{"compound": "cubic K₂SiF₆", "space_group": "Fm3̄m, #225", "system": "ε = +3% along [111], all other strain components zero", "method": "DFT (PBEsol)", "one-third of the trace of the high-frequency dielectric tensor": 1.893, "direction-averaged n(0)": 1.376, "double refraction (n_e − n_o)": -0.002, "experiment": "unstrained K2SiF6 (I1_1 type, Fm-3m): refractive index 1.3391 (at 589 nm)"}
{"compound": "Cs₃Sb", "space_group": "Fm3̄m, #225", "system": "pressurized to 2 GPa", "method": "DFT (PBE)", "remark": "doubtful", "one-third of the trace of the high-frequency dielectric tensor": 8.657, "direction-averaged n(0)": 2.942, "experiment": "Cs3Sb (phase not stated) at ambient pressure: refractive index 3.81 (at 650 nm)"}
{"compound": "wurtzite GaN", "space_group": "P63mc", "system": "+1% biaxial strain in the (0001) plane", "method": "PBE+D3(BJ)", "one-third of the trace of the high-frequency dielectric tensor": 5.845, "direction-averaged n(0)": 2.418, "experiment": "unstrained GaN (P63mc): electronic permittivity 5.3; unstrained GaN (wurtzite, P63mc): refractive index 2.5"}
{"compound": "wurtzite CdS", "space_group": "P63mc", "system": "at 2 GPa", "method": "DFT (PBE)", "remark": "doubtful", "one-third of the trace of the high-frequency dielectric tensor": 6.092, "direction-averaged n(0)": 2.468, "experiment": "CdS (greenockite, P63mc) at ambient pressure: refractive index 2.506 (at 589 nm, anisotropic crystal); CdS (wurtzite, P63mc) at ambient pressure: electronic permittivity 5.31"}
{"compound": "TlNa2AgO2", "space_group": "I4mm", "method": "DFT (PBEsol)", "remark": "doubtful", "one-third of the trace of the high-frequency dielectric tensor": 7.219, "direction-averaged n(0)": 2.687}
{"compound": "Al4PSbAs2", "space_group": "I-4", "system": "+1.6% biaxial strain in the (001) plane", "method": "DFT (PBEsol)", "remark": "doubtful", "one-third of the trace of the high-frequency dielectric tensor": 10.18, "direction-averaged n(0)": 3.191}
{"compound": "vacancy-ordered double perovskite Cs₂TeCl₆", "method": "DFT (LDA)", "one-third of the trace of the high-frequency dielectric tensor": 3.443}
{"compound": "ZrSiC₂", "space_group": "P3m1, #156", "method": "DFT (PBEsol)", "remark": "doubtful", "one-third of the trace of the high-frequency dielectric tensor": 17.68, "direction-averaged n(0)": 4.205}
{"compound": "GaP", "method": "DFT (PBE)", "one-third of the trace of the high-frequency dielectric tensor": 10.62, "direction-averaged n(0)": 3.259, "double refraction (n_e − n_o)": 0.000, "experiment": "electronic permittivity 9.04 (zincblende), refractive index 3.37 (sphalerite)"}
{"compound": "Ba₂TiPbO₆", "space_group": "P4/mmm, #123", "method": "DFT (PBEsol)", "remark": "doubtful", "one-third of the trace of the high-frequency dielectric tensor": 6.298, "direction-averaged n(0)": 2.510}
{"compound": "CuAu-ordered GaAlAs2", "space_group": "P-4m2", "method": "DFT (LDA)", "remark": "doubtful", "one-third of the trace of the high-frequency dielectric tensor": 11.48}
{"compound": "LaSc₂S₄Br", "space_group": "P4/mmm, #123", "method": "DFT (PBE)", "remark": "doubtful", "one-third of the trace of the high-frequency dielectric tensor": 6.036, "direction-averaged n(0)": 2.457}
{"compound": "CsGeI₃", "space_group": "R3m, #160", "method": "DFT (r2SCAN)", "remark": "doubtful", "one-third of the trace of the high-frequency dielectric tensor": 5.275, "direction-averaged n(0)": 2.297}
{"compound": "CsCl-type RbI", "space_group": "Pm3̄m, #221", "system": "cell parameters taken from KI", "method": "DFT (PBE)", "one-third of the trace of the high-frequency dielectric tensor": 3.353, "experiment": "unstrained RbI (phase not stated): electronic permittivity 2.59 (4 K)"}
{"compound": "InAl2N3", "space_group": "P3m1", "system": "-4.5% biaxial strain in the (0001) plane", "method": "DFT (PBE)", "remark": "doubtful", "one-third of the trace of the high-frequency dielectric tensor": 5.797}
{"compound": "InAl₃P₂As₂", "space_group": "Pm, #6", "system": "+0.8% equibiaxial strain in (001)", "method": "DFT (PBE)", "remark": "doubtful", "one-third of the trace of the high-frequency dielectric tensor": 9.810, "direction-averaged n(0)": 3.132}
{"compound": "NaTaSe₃", "space_group": "R3c, #161", "method": "DFT (PBEsol)", "remark": "doubtful", "one-third of the trace of the high-frequency dielectric tensor": 20.82, "direction-averaged n(0)": 4.563}
{"compound": "Zn2STe", "space_group": "P-4m2", "method": "DFT (PBE)", "remark": "doubtful", "one-third of the trace of the high-frequency dielectric tensor": 7.715}
{"compound": "CsCl", "space_group": "P6₃/mmc, #194", "method": "PBE+D4", "one-third of the trace of the high-frequency dielectric tensor": 2.141, "experiment": "CsCl (Pm-3m): electronic permittivity 2.67 (low temperature)"}
{"compound": "ZnSiN₂", "space_group": "P3m1, #156", "method": "DFT (PBE)", "remark": "doubtful", "one-third of the trace of the high-frequency dielectric tensor": 6.093, "direction-averaged n(0)": 2.469, "experiment": "ZnSiN2 (Pna21): refractive index 2.205 (film, at 676.4 nm, along c, TE max guided mode, assumed to be n_z)"}
{"compound": "Na₂PdC₂", "space_group": "P3̄m1, #164", "system": "-1% equibiaxial strain in (0001)", "method": "DFT (PBEsol)", "remark": "doubtful", "one-third of the trace of the high-frequency dielectric tensor": 7.926, "direction-averaged n(0)": 2.815}
{"compound": "InAlN₂", "space_group": "P3m1, #156", "method": "PBE+D3(BJ)", "remark": "doubtful", "one-third of the trace of the high-frequency dielectric tensor": 6.155}
{"compound": "TiSnS₄", "space_group": "I4̄, #82", "system": "ε_[001] = +3%, uniaxial", "method": "DFT (LDA)", "remark": "doubtful", "one-third of the trace of the high-frequency dielectric tensor": 8.391}
{"compound": "B₃AlIn₂N₆", "space_group": "P31m, #157", "method": "DFT (LDA)", "one-third of the trace of the high-frequency dielectric tensor": 6.303, "direction-averaged n(0)": 2.510}
{"compound": "Be₃ZnO₄", "space_group": "I4̄2m, #121", "system": "+1.5% equibiaxial strain in (001)", "method": "DFT (PBE)", "one-third of the trace of the high-frequency dielectric tensor": 3.455, "direction-averaged n(0)": 1.859, "double refraction (n_e − n_o)": -0.005}
{"compound": "Al₂B₃N₄P", "space_group": "Imm2, #44", "method": "DFT (PBE)", "remark": "doubtful", "one-third of the trace of the high-frequency dielectric tensor": 6.227, "direction-averaged n(0)": 2.495}
{"compound": "BaCd2P2", "space_group": "P-3m1", "system": "-0.8% biaxial strain in the (0001) plane", "method": "DFT (PBE)", "remark": "doubtful", "one-third of the trace of the high-frequency dielectric tensor": 12.22, "direction-averaged n(0)": 3.495}
{"compound": "Y₂ScInN₄", "space_group": "P2/m, #10", "system": "-1.5% (010) biaxial strain, out-of-plane dimension fixed", "method": "DFT (PBEsol)", "remark": "doubtful", "one-third of the trace of the high-frequency dielectric tensor": 10.38, "direction-averaged n(0)": 3.221}
{"compound": "rorisite (CaFCl)", "system": "pressurized to 5 GPa", "method": "DFT (LDA)", "one-third of the trace of the high-frequency dielectric tensor": 3.277, "direction-averaged n(0)": 1.810, "double refraction (n_e − n_o)": -0.034, "experiment": "CaFCl (P4/nmm) at ambient pressure: refractive index 1.635 (at 589 nm, along c)"}
{"compound": "rock-salt LiBr", "space_group": "Fm3̄m, #225", "method": "DFT (PBE)", "one-third of the trace of the high-frequency dielectric tensor": 3.397, "direction-averaged n(0)": 1.843, "double refraction (n_e − n_o)": 0.000, "experiment": "electronic permittivity 3.17, refractive index 1.784 (cubic, at 589 nm)"}
{"compound": "YAlN2", "space_group": "R-3m", "method": "DFT (PBEsol)", "remark": "doubtful", "one-third of the trace of the high-frequency dielectric tensor": 9.365, "direction-averaged n(0)": 3.060}
{"compound": "anti-Ruddlesden-Popper Ba₄Sb₂O", "space_group": "I4/mmm, #139", "method": "DFT (PBE)", "remark": "doubtful", "one-third of the trace of the high-frequency dielectric tensor": 10.42, "direction-averaged n(0)": 3.228}